Simulation summary

Ta2VRu3Co3Pt3 in P-1 was studied in GGA-PBEsol, where its cell volume per atom equals 13.4 Å^3/atom.

Co3AlNi2 in P3m1 was studied in PET-OMat-S (machine-learned potential), where its ΔE_f equals -0.07 eV per atom.

CaGa2S2Se2 in Cccm was studied in SevenNet-l3i5 (machine-learned potential), where its cell volume per atom equals 24.4 Å^3/atom.

Within PBEsol+D3, C3BrN in P21/m (under 3 GPa) is found to have a cell volume per atom of 14.5 Å^3/atom.

Within r²SCAN, LaRhP in P-6m2 is found to have a ρλ figure of merit for basal-plane transport of 9.891 10⁻¹⁶ Ω m² and a ρλ figure of merit for c-axis transport of 48.69 10⁻¹⁶ Ω m².

Within r2SCAN+D3(BJ), CuAu-ordered copper indium disulfide in P-4m2 (-1% biaxial strain parallel to (001)) is found to have a cell volume per atom of 20.8 Å^3/atom. In experiments on unstrained CuInS2 (I-42d), the volume is 21.04 Å³/atom (diffraction).

Within r2SCAN+D3(BJ)+SOC, Zr3Ru in Immm is found to have a N(E) within ~0.2 eV of E_F of 0.909 states/eV per atom and an average Fermi velocity of 3.504 10⁵ m/s.

CsLuSeTe in R3m was studied in PET-MAD-S 1.6 (machine-learned potential) (remark: without LO-TO splitting), where its maximum zone-center phonon frequency (no LO-TO splitting) equals 159 cm-1.